First-principles data

At the HSE level, a (100) film of Zr2ZnIn (about 11 Å thick ({110} on the underlying tetragonal axes)) shows a computed E$_g$ of 0.00 eV.

At the DFT-LDA level, a (001) slab of tetragonal PtNiSi (space group #129) (d$_{slab}$ = 12.0 Å) shows a computed E$_g$ of 0.00 eV. In experiments on bulk PtNiSi (P-62m), the band gap is 0 eV (metallic, no gap).

According to HSE12, Cu4Al4TeSe3S4 (space group P1) has a computed E$_g$ of 2.76 eV.

At the HSE level, a (110) slab of tetragonal Pd$_2$Ag$_2$Al (space group #139) (d$_{slab}$ = 8.2 Å) shows a computed E$_g$ of 0.00 eV.